GW (G0W0 from r²SCAN) run on α-ZnCl2 finished: computed band gap E_g = 7.05 eV
r²SCAN run on PbLaO2Cl [Cmcm, no. 63] finished: optical permittivity ε_opt = 4.56, min. optical phonon freq. (Γ point) = 78 1/cm, highest Γ-point phonon frequency including LO–TO splitting = 549 1/cm, average frequency ω_avg of the polar lattice vibrations = 120 1/cm
r²SCAN run on LuN [Fm-3m] finished: mass density = 11.81 g/cm³, energy above the convex hull of competing phases = -730 meV atom⁻¹, E_coh per atom = 6.63 eV atom⁻¹ [observed: density 11.6 g/cm³]
r²SCAN+D4 run on chalcopyrite AgGaSe2 [I-42d, no. 122] finished: mean atomic volume = 24.5 Å^3/atom [observed: volume 24.42 Å³/atom (diffraction)]
r²SCAN run on KBaAu2Sb2 [P-3m1, no. 164] finished: electrical resistivity of a square nanowire 8 nm wide at 300 K (r2SCAN) = 29.6 μΩ·cm
derived from VASP (r²SCAN) and from harmonic phonons (PBEsol) run on TmCuNiMnO6 [R3, no. 146] finished: ρc_v (PBEsol, harmonic, 298 K) = 3.06 MJ/(m³·K)
r²SCAN+rVV10 run on SrNi3Ge2 [P63/mmc] finished: largest principal value of the plasma frequency tensor = 5.93 eV, largest minus smallest principal plasma frequency = 4.75 eV
r²SCAN+rVV10 run on Be2B3P7O24 [P-4, no. 81] finished: net magnetization = 0.00 μB per atom